Simulation summary

NiFeOF3 (space group Pmmm) by r2SCAN+U => calculated bandgap 1.0 eV
Ba3Sb2B2Se8 (space group C2/m) by r2SCAN+rVV10 => mean atomic volume 29 Å³/atom
CsKHfTe3 (space group Cmcm) by PBE => crystal density 4.07 g/cm3, energy relative to competing phases 20 meV atom⁻¹, atomisation energy per atom 3.49 eV per atom
KCrSi3O8 (space group Cm) by r2SCAN => calculated minimum vertical gap between the valence and conduction bands 3.50 eV
divanadium pentoxide (V2O5) (space group Cc) by r2SCAN => crystal density 4.08 g/cm3, energy relative to competing phases 61 meV atom⁻¹, atomisation energy per atom 5.78 eV per atom [measured: V2O5 (Pmmn): density = 3.357 g/cm³, cohesive energy = 5.68 eV per atom (atomization enthalpy at 298 K, from measured heats, thermochemical cycle)]
YMg3 (space group R-3m) by PBE => shear modulus G 11 GPa, Young's modulus 30 GPa
LaC3OI (space group P-3m1) by r2SCAN+rVV10 => ΔE_f -1.5 eV per atom
Pb2SnIF5 (space group P4mm) by optB86b-vdW => magnetization M 0.0 μ_B/atom
NiFe3O6 (space group Pc) by r2SCAN+U => calculated minimum vertical gap between the valence and conduction bands 0.75 eV
K2Ni3F12 (space group R-3m) by r2SCAN+U => crystal density 3.44 g/cm3, energy relative to competing phases 52 meV atom⁻¹
La3AuO4 (space group P4/mmm) by HSE06 => calculated bandgap 1.5 eV
HP2O2F3 (space group P-1) by r2SCAN+D4 => ΔE_f -2.0 eV per atom
PbMgBr4 (space group C2/m) by r2SCAN+rVV10 => crystal density 4.91 g/cm3, energy relative to competing phases 49 meV atom⁻¹, atomisation energy per atom 3.14 eV per atom
Tl2(BF4)F (space group I-42m) by r2SCAN => mean atomic volume 18 Å³/atom
B8Se12S3I6 (space group P-6c2) by r2SCAN+rVV10 => magnetization M 0.0 μ_B/atom
Rb4Tl4ZnTe5 (space group I-4) by r2SCAN+rVV10 => ΔE_f -0.7 eV per atom
Ti6RhGe (space group F4132) by PBEsol => mean atomic volume 15 Å³/atom
Heusler Ni2MnGe (space group Fm-3m) by the calculation of magnetocrystalline anisotropy (cubic symmetry alone, to second order) => magnetocrystalline anisotropy energy density K calculated with PBE 0.00 MJ/m³, MAE per magnetic atom (PBE) 0.000 meV, anisotropy field B_a from DFT-PBE 0.0 T, magnetic hardness parameter κ (PBE) 0.00, theoretical maximum magnetic energy product from PBE 0 kJ/m³
Fe5Al3O12 (space group P1) by PBE => ΔE_f -1.8 eV per atom
VMoO5 (space group P4/n) by r2SCAN+U => calculated bandgap 1.8 eV [measured: band gap = 1.6 eV (photoacoustic spectroscopy)]
BaPdF4 (space group I4/mcm) by HSE06 => magnetization M 0.0 μ_B/atom
Ti6PdCd2 (space group I4/mmm), no spin by r2SCAN => incompressibility 119 GPa
black orthorhombic caesium lead triiodide by PBE => ΔE_f -1.0 eV per atom [measured: formation enthalpy = -538.9 kJ/mol (solution calorimetry in DMSO)]
Sr4Fe4O11 (space group Cmmm) by r2SCAN => mean atomic volume 12 Å³/atom [measured: volume = 12.17 Å³/atom (diffraction)]
RhZnGa2 (space group P42/mnm) by r2SCAN => magnetization M 0.0 μ_B/atom
CaRe2Ru2B4 (space group P-4) by PBE => mean atomic volume 13 Å³/atom
Ac2NiReO6 (space group P21/c) by r2SCAN+U => magnetization M 0.0 μ_B/atom
NiFeO(PO4) (space group Pnma) by r2SCAN => magnetization M 0.0 μ_B/atom
Ba2Fe2O5 (space group C2/c) by r2SCAN+rVV10 => magnetization M 0.0 μ_B/atom
Zr2FeH5 (space group I4cm) by r2SCAN => ΔE_f -0.4 eV per atom
Ca3Co5O10 (space group Cm) by r2SCAN+U => crystal density 4.94 g/cm3, energy relative to competing phases 97 meV atom⁻¹
SrLa2Cu2O6 (space group I4/mmm) by r2SCAN => crystal density 6.66 g/cm3, energy relative to competing phases 8 meV atom⁻¹, atomisation energy per atom 5.66 eV per atom